Computed values

We ran HSE06@PBE on tetragonal barium lead zirconium oxide (BaPbZr2O6) in No. 123 (-0.8% uniaxial strain along [001]) and found that its computed bandgap energy is 4.8 eV.
We ran DFT (r2SCAN) on trigonal lead magnesium nitride (PbMg2N2) in No. 164 (remark: doubtful: the gap is so narrow that the bands may be crossed or inverted) and found that its computed bandgap energy is 0.1 eV.
We ran DFT (PBE) on rhombohedral gold aluminum telluride (AuAlTe2) in No. 160 and found that its computed bandgap energy is 0.0 eV.
We ran PW91 on beta-lithium beryllium silicate and found that its computed bandgap energy is 6.1 eV.
We ran HSE06@PBE on an isolated sheet of Ge2Bi3SbTe8 and found that its computed bandgap energy is 1.3 eV.
We ran DFT (PBEsol) on rhombohedral tantalum niobium silicide (TaNbSi2) in No. 166 and found that its computed bandgap energy is 0.0 eV.
When trigonal gallium copper indium oxide (GaCu2InO4) in No. 164 is calculated with hybrid DFT (HSE06), the computed bandgap energy is 1.7 eV.
We ran hybrid DFT (HSE06) on WMoS2Se2 in P-6m2 and found that its computed bandgap energy is 0.9 eV. Measurements on WMoS2Se2 (alloy, P63/mmc) find an optical gap of 1.74 eV (nanostructure, UV-Vis absorbance).
When C40 tantalum disilicide in No. 181 (+1.5% uniaxial strain along [1-100]) is calculated with DFT (PBE), the computed bandgap energy is 0.0 eV. As measured, unstrained TaSi2 (P6422) has a band gap of 0 eV (a metal, no gap).
We ran DFT (PBEsol) on trigonal Sb4Al2P3As3 in No. 156 (remark: doubtful: the gap is so narrow that the bands may be crossed or inverted) and found that its computed bandgap energy is 0.1 eV.
When diamond (carbon) is calculated with HSE06@PBE, the computed bandgap energy is 5.2 eV. Experiment gives it a band gap of 5.47 eV (diamond, undoped).
We ran HSE06@PBE on Y2NF2Br in P-6m2 and found that its computed bandgap energy is 4.1 eV.
We ran revPBE on hexagonal Ni-Ag compound NiAg in No. 187 and found that its computed bandgap energy is 0.0 eV.
When InGaO3 in R32 is calculated with HSE06@PBE (remark: doubtful: the step to a band edge, which was taken from another method's bands, may not hold here), the computed bandgap energy is 3.0 eV. In experiments on InGaO3 (β-Ga2O3 type, C2/m), the band gap is 3.3 eV (approximate).
We ran B3PW91 on zinc-blende InAs in F-43m (-1.2% biaxial strain in the (111) plane) and found that its computed bandgap energy is 0.3 eV. Experiment gives unstrained InAs (sphalerite, F-43m) a band gap of 0.36 eV (at Γ).
When orthorhombic molybdenum chromium oxide (MoCr3O8) in No. 65 (at 3 GPa) is calculated with DFT (r2SCAN), the computed bandgap energy is 0.0 eV.
When InScN2 in P3m1 is calculated with DFT (PBEsol), the computed bandgap energy is 1.4 eV.
We ran HSE06+D4 on hexagonal K-Li-Bi compound K3Li3Bi2 in No. 187 and found that its computed bandgap energy is 0.6 eV.
We ran DFT (PBEsol) on tetragonal SnSiO4 in No. 109 and found that its computed bandgap energy is 2.4 eV.
We ran GW (G₀W₀@PBE) on GeSi2 in C2/m and found that its computed bandgap energy is 0.9 eV.
We ran PBEsol+D3(BJ) on orthorhombic sodium lanthanum tin oxide (NaLaSn2O6) in No. 44 (at 12 GPa) and found that its computed bandgap energy is 2.3 eV.
When an isolated sheet of BiSbBr6 is calculated with HSE06@PBE, the computed bandgap energy is 3.3 eV.
We ran DFT (PBE) on rhombohedral ruthenium cobalt nickel silicide (RuCoNi2Si8) in No. 166 (+2.4% biaxial strain in the (11-20) plane) and found that its computed bandgap energy is 0.0 eV.
When monoclinic MgH4ZnO4 in No. 10 (-2.4% biaxial strain in the (100) plane) is calculated with HSE06@PBE, the computed bandgap energy is 5.2 eV.
We ran HSE06@PBE on tetragonal SnSi4Ge5 in No. 82 (-1.6% uniaxial strain along [001]) and found that its computed bandgap energy is 0.9 eV.
We ran DFT (r2SCAN) on monoclinic titanium tantalum carbide (TiTaC2) in No. 12 and found that its computed bandgap energy is 0.0 eV.
We ran HSE06@PBE on trigonal indium gallium nitride (InGaN2) in No. 156 (+1.2% biaxial strain in the (0001) plane) and found that its computed bandgap energy is 1.3 eV. Measurements on In0.5Ga0.5N (alloy, wurtzite, P63mc) find a band gap of 1.75 eV (film, 295 K, optical absorption).
When Heusler Rh2CuSn in Fm-3m (+3.6% biaxial strain in the (001) plane) is calculated with DFT-LDA, the computed bandgap energy is 0.0 eV.
When epsilon-Ag2V4O11 in C2/m is calculated with WC, the computed bandgap energy is 0.7 eV. In the lab, Ag2V4O11 (C2/m) shows a band gap of 2.1 eV (nanostructure, UV-vis absorption).
We ran HSE06@PBE on cubic perovskite BZO (+2.4% biaxial strain in the (110) plane, other dimensions held) and found that its computed bandgap energy is 4.8 eV. Measurements on unstrained BaZrO3 (cubic perovskite, Pm-3m) find a band gap of 4.74 eV (UV-visible transmittance).
When a sheet of KI is calculated with DFT (r2SCAN), the computed bandgap energy is 4.9 eV.
When SiNbAlC in P-3m1 is calculated with LAK, the computed bandgap energy is 0.0 eV.